formula & symmetry & system & method & remark & calculated minimum direct band gap [eV] & measured \\
\hline
CoAsTe(0 0 1) surface & P2$_{1}$3 & 5.9 Å film & DFT-PBEsol & doubtful: the gap is so narrow that the bands may be crossed or inverted & 0.087 & - \\
InI$_{2}$ & Pnna & - & DFT-HSE06 & - & 2.810 & - \\
IrSb$_{2}$ & P2$_{1}$/c & - & N12-SX & - & 1.158 & - \\
ordered Sc$_{0.5}$Al$_{0.5}$N(11$\bar{2}$0) surface & P3m1 & 8.3 Å film & DFT-PBEsol & - & 2.401 & - \\
CdZn$_{3}$Se$_{3}$Te(11$\bar{2}$0) surface & P3m1 & 8.2 Å film & HISS & - & 2.834 & - \\
CdZn$_{4}$S$_{4}$Se(1 0 0) surface & I$\bar{4}$m2 & 5.8 Å film & DFT-HSE06 & - & 2.926 & - \\
Ba$_{4}$SiCl$_{4}$(0 0 1) surface & C2/m & 9.7 Å film & DFT-HSE06 & - & 1.053 & - \\
Mg$_{3}$BN$_{3}$(0001) surface & P6$_{3}$/m & 6.7 Å film & r2SCAN+D4 & - & 2.540 & - \\
In$_{5}$NP$_{3}$As & Cm & - & HISS & - & 0.413 & - \\
BaTiSe3 & P3m1 & (11-20) surface, 9.0 Å film & DFT-HSE06 & - & 1.660 & bulk BaTiSe3 (P31c): band gap = 0.2 eV (lowest absorption edge in polarised infrared transmission) \\
Ag$_{2}$Se(0 1 0) surface & Pnma & 7.2 Å film & HISS+SOC & - & 1.467 & bulk Ag2Se (P212121): band gap = 0.2 eV (polycrystal) \\
MgZn4S3Te2 & R3m & (11-20) surface, 8.0 Å film & DFT-HSE06 & - & 2.953 & - \\